Computed values

GaVO₄ (Cmcm) was studied in DFT (LDA) (remark: without LO-TO splitting), where its highest zone-center phonon equals 968 cm-1.
KTlPb2Cl6 (R3) was studied in PET-MAD-S 1.6 (machine-learned potential), where its volume equals 33.6 Å³/atom.
Within DFT (LDA), HgZn₂Sn₂Te₅ (Imm2) is found to have a formation energy of -0.17 eV/atom.
Within PBEsol+SOC, MnCu₈ (I4/mmm) (remark: not the ground state) is found to have a magnetic moment of 0.45 μB/atom.
Ge₃S₂Se₃Te (P3m1) (same cell size and shape as Hf₃S₂Se₃Te) was studied in DFT (LDA), where its density of states within about 0.2 eV of the Fermi level equals 0.400 states/eV per atom.
Within vdW-DF-cx, BaSiF₆ (Fm3̄m) is found to have a volume of 19.8 Å³/atom. Experiment gives BaSiF6 (R-3m) a volume of 13.08 Å³/atom (diffraction).
Within HSE06@PBE, double perovskite Cs₂NaYCl₆ is found to have a calculated smallest direct gap of 6.696 eV.
ScGe₂ (Cmcm) (+2% (001) biaxial strain) was studied in HSE12s, where its volume equals 18.8 Å³/atom.
Cs2V2TeSSe4 (P1) was studied in DFT (PBEsol), where its lattice constant a equals 6.032 Å, its lattice constant b equals 7.274 Å, its lattice constant c equals 7.887 Å, its density equals 4.645 g/cm³ and its mean distance to the nearest neighbour equals 2.565 Å.
Within HSE06+D3, HfW₂O₈ (P3̄m1) (-1.6% (0001) biaxial strain) is found to have a lattice constant a of 5.750 Å, a lattice constant c of 6.367 Å, a density of 6.140 g/cm³, a mean distance to the nearest neighbour of 1.787 Å, a shortest distance from W to its first shell of neighbours of 1.723 Å and a longest distance from W to its first shell of neighbours of 1.788 Å.
SrLa₂Hg₃ (P4/mmm) was studied in r²SCAN+D3(BJ), where its density of states within about 0.2 eV of the Fermi level equals 0.921 states/eV per atom.
Within HISS, AlIn₂As₃ (P6₃22) is found to have a density of states within about 0.4 eV of the Fermi level of 0.286 states/eV per atom, a shear modulus (Hill average) of 20.93 GPa, a Young's modulus (Hill average) of 57.93 GPa, a highest zone-centre vibration of the computed cell of 220.5 cm⁻¹, an energy of mixing from AlAs and InAs in the P63/mmc structure of 65.90 meV/atom and a Poisson's ratio (Hill average) of 0.384.